First-principles data

DFT-PBE run on rhombohedral BaTiO3 (R3m), -1.5% uniaxial strain along [0001] finished: average volume per atom = 13.4 A^3/atom [observed: unstrained BaTiO3 (R3m): volume 12.85 Å³/atom (diffraction)]
DFT-PBEsol run on hexagonal zirconium(III) nitride (P63/mmc), started as P63mc finished: D_calc = 7.113 g/cm³, mean nearest-neighbour distance = 2.311 angstrom, cell parameter a = 3.169 angstrom, lattice constant c = 5.651 angstrom, minimum pair distance r_min around Zr sites = 2.311 angstrom [observed: ZrN (fcc, Fm-3m): density 7.32 g/cm³]